* zinc vanadium oxide (ZnV<sub>3</sub>O<sub>8</sub>) (P2<sub>1</sub>/m, No. 11): r2SCAN+U m*<sub>DOS</sub> (electrons) 3.8 m0, N<sub>C</sub> (300 K) 1.9e+20 cm⁻³, energy separation to the next conduction band of the same spin 0.00 eV, ΔE from CBM to opposite-spin CBM 0.19 eV, valence-band hole effective mass 8.1 m0, hole density-of-states effective mass 8.8 m0
* Tb5As2O10Cl (C2/m): r²SCAN m*<sub>DOS</sub> (electrons) 1.6 m0, N<sub>C</sub> (300 K) 5.1e+19 cm⁻³, splitting between the lowest and second-lowest conduction bands 0.27 eV, valence-band hole effective mass 5.3 m0, hole density-of-states effective mass 11 m0, effective density of states at the valence band edge at 300 K 9.2e+20 cm⁻³
* K<sub>2</sub>ThTe<sub>3</sub>O<sub>12</sub> (Pnma, No. 62): r²SCAN m*<sub>DOS</sub> (electrons) 0.54 m0, N<sub>C</sub> (300 K) 1e+19 cm⁻³, splitting between the lowest and second-lowest conduction bands 0.56 eV, valence-band hole effective mass 7.3 m0, hole density-of-states effective mass 6.0 m0, effective density of states at the valence band edge at 300 K 3.7e+20 cm⁻³
* 2H-WS<sub>2</sub>: r2SCAN+rVV10 m*<sub>DOS</sub> (electrons) 2.2 m0, N<sub>C</sub> (300 K) 8.4e+19 cm⁻³, splitting between the lowest and second-lowest conduction bands 0.00 eV, valence-band hole effective mass 0.70 m0, hole density-of-states effective mass 0.70 m0, effective density of states at the valence band edge at 300 K 1.5e+19 cm⁻³ [experimental value: WS2 (single-layer 2H, P63/mmc): hole mass = 0.45 m_e (monolayer, doped, 85 K, ARPES)]
* LiGdUF8 (I-4): r2SCAN+U m*<sub>DOS</sub> (electrons) 32 m0, N<sub>C</sub> (300 K) 4.6e+21 cm⁻³, energy separation to the next conduction band of the same spin 0.30 eV, ΔE from CBM to opposite-spin CBM 1.08 eV, hole density-of-states effective mass 26 m0, effective density of states at the valence band edge at 300 K 3.4e+21 cm⁻³
* barium silver gallium fluoride (BaAg<sub>2</sub>GaF<sub>8</sub>) (P-1, No. 2): r²SCAN m*<sub>DOS</sub> (electrons) 12 m0, N<sub>C</sub> (300 K) 1e+21 cm⁻³, energy separation to the next conduction band of the same spin 2.86 eV, valence-band hole effective mass 13 m0, hole density-of-states effective mass 9.0 m0, effective density of states at the valence band edge at 300 K 6.8e+20 cm⁻³
* thallium lead manganese chloride (TlPbMn<sub>2</sub>Cl<sub>8</sub>) (P-3, No. 147): r2SCAN+U+rVV10 m*<sub>DOS</sub> (electrons) 0.32 m0, N<sub>C</sub> (300 K) 4.6e+18 cm⁻³, energy separation to the next conduction band of the same spin 4.50 eV, ΔE from CBM to opposite-spin CBM 4.02 eV, valence-band hole effective mass 4.2 m0, hole density-of-states effective mass 6.5 m0
* cesium sodium sulfide (CsNaS) (P4/nmm, No. 129): r2SCAN+rVV10 m*<sub>DOS</sub> (electrons) 0.87 m0, N<sub>C</sub> (300 K) 2e+19 cm⁻³, splitting between the lowest and second-lowest conduction bands 0.19 eV, valence-band hole effective mass 2.1 m0, hole density-of-states effective mass 3.3 m0, effective density of states at the valence band edge at 300 K 1.5e+20 cm⁻³
* lithium neptunium fluoride (LiNpF<sub>6</sub>) (Fm-3m, No. 225): r²SCAN m*<sub>DOS</sub> (electrons) 40 m0, N<sub>C</sub> (300 K) 6.4e+21 cm⁻³, energy separation to the next conduction band of the same spin 0.00 eV, ΔE from CBM to opposite-spin CBM 0.48 eV, valence-band hole effective mass 39 m0, hole density-of-states effective mass 11 m0
* strontium calcium molybdenum nitride (SrCa<sub>2</sub>MoN<sub>4</sub>) (Pbca, No. 61): r²SCAN m*<sub>DOS</sub> (electrons) 2.8 m0, N<sub>C</sub> (300 K) 1.2e+20 cm⁻³, splitting between the lowest and second-lowest conduction bands 0.00 eV, valence-band hole effective mass 6.2 m0, hole density-of-states effective mass 10 m0, effective density of states at the valence band edge at 300 K 8.5e+20 cm⁻³
* zinc oxide (ZnO) (P3m1, No. 156): r²SCAN m*<sub>DOS</sub> (electrons) 0.19 m0, N<sub>C</sub> (300 K) 2.1e+18 cm⁻³, splitting between the lowest and second-lowest conduction bands 1.25 eV, valence-band hole effective mass 2.1 m0, hole density-of-states effective mass 3.1 m0, effective density of states at the valence band edge at 300 K 1.3e+20 cm⁻³ [experimental value: ZnO (P63mc): hole mass = 0.59 m_e (overall value)]
* rubidium manganese aluminum oxide (RbMn<sub>3</sub>AlO<sub>8</sub>) (Cm, No. 8): r2SCAN+U m*<sub>DOS</sub> (electrons) 12 m0, N<sub>C</sub> (300 K) 1.1e+21 cm⁻³, energy separation to the next conduction band of the same spin 0.06 eV, valence-band hole effective mass 15 m0, hole density-of-states effective mass 9.3 m0, effective density of states at the valence band edge at 300 K 7.1e+20 cm⁻³